2H-MoTe2 (P63/mmc) by GW (G0W0 from PBE) → calculated energy band gap 0.97 eV [expt.: band gap 1.0 eV (2H, bulk, indirect)]
C15 MgZn$_{2}$ by r²SCAN → cell volume per atom 16.0 Å3/atom [expt.: MgZn2 (P63/mmc): volume 16.23 Å³/atom (diffraction)]
orthorhombic Co$_{3}$Ir$_{3}$MoTa (#38), (010) in-plane biaxial strain of +0.75% by MACE-MPA-0 (machine-learned potential) → energy relative to the unstrained structure 2.425 meV atom⁻¹, average of the two in-plane principal stresses (tension taken as positive) 3.802 GPa
InGa2Sb3 (R3) by MACE-MPA-0 (machine-learned potential) → bulk modulus B$_{0}$ 46 GPa